PBE+U gives Cs2LiFeF6 in #164 a largest on-site spin moment of 4.400 μB.
PBE gives Mg4SiGe in #166 (+1.6% biaxial strain parallel to (0001)) a perpendicular strain ε⊥ along the (0001) normal of -0.646 %.
MACE-MPA-0 (machine-learned potential) predicts that IrPt7Si8 in #6 (+3% biaxial strain parallel to (100)) has a volume of 15.7 Å^3/atom.
PBEsol gives GeSi5 in Pm (+3.6% shear strain between [010] and [001]) a total energy per atom referenced to zero strain of 4.512 meV atom⁻¹ and a shear stress of 1.956 GPa.
PBE predicts that NiAgCu2 in #160 (under uniaxial strain of -1% in the [0001] direction) has a volume of 13.2 Å^3/atom.
PBE gives zircon-type LuVO4 in #141 (under uniaxial strain of +3% in the [001] direction) an a-axis length of 7.030 Å, a cell length c of 6.444 Å, a density ρ of 6.046 g/cc, a nearest-neighbor distance averaged over all atoms of 1.812 Å, a minimum first-shell coordination distance d_min of O of 1.724 Å and a longest center-to-vertex distance in the O coordination polyhedron of 1.724 Å. In experiments on LuVO4 (zircon-type, I41/amd), a = 7.024, c = 6.229 Å (single crystal, 296 K, single-crystal X-ray diffraction) and the density is 6.266 g/cm³ (single crystal, 296 K, X-ray density, single-crystal X-ray diffraction).
SevenNet-l3i5 (machine-learned potential) predicts that BaCoWSnO6 in #216 (remark: without LO-TO splitting) has a highest Γ-point phonon frequency of 777 cm⁻¹.
PET-OMAD-S (machine-learned potential) gives Pt in Fm-3m a volume of 15.0 Å^3/atom. Measurements on Pt (Fm-3m) find a volume of 15.08 Å³/atom (diffraction).
PBEsol predicts that Ba2SnTiO6 in P4/mmm has a volume of 13.3 Å^3/atom.
PBEsol gives NbVMoO8 in Cm (-1% uniaxial strain along [001]) a conduction-band effective mass of 0.99 m_0.
LDA predicts that Hf3TiO8 in #21 has a computed smallest direct gap of 2.957 eV.
LDA predicts that MoHfCN in #119 has a DOS within ~0.2 eV of EF of 0.499 states/eV per atom.